monoclinic Mn2P2S3Se3 (Cm) (-1% equibiaxial strain in (001)) was studied in rev-vdW-DF2, where its largest spin moment on one atom equals 4.126 μB, its energy relative to the unstrained cell equals 1.730 meV/atom and its mean in-plane stress, positive in tension equals -1.223 GPa. As measured, unstrained MnPS1.5Se1.5 (alloy, layered rhombohedral, MnPSe3 type, R-3) has an ordered moment of 4.37 μB (for Mn, 15 K, neutron magnetic PDF).
NbMoRuCo (Pmmm) (-1% biaxial strain in the (100) plane) was studied in DFT (PBEsol), where its longest distance from Co to its first shell of neighbours equals 2.721 Å and its strain normal to the (100) plane equals 1.274 %.
trigonal LaLuO3 (P3m1) (+0.8% equibiaxial strain in (0001)) was studied in HSE06 hybrid DFT, where its calculated band gap equals 5.74 eV. Experiment gives unstrained LaLuO3 (perovskite, Pnma) an optical gap of 5.6 eV.
Within r²SCAN+rVV10, trigonal HfTeSe (P3m1) is found to have a density of states within about 0.2 eV of the Fermi level of 0.116 states/eV per atom.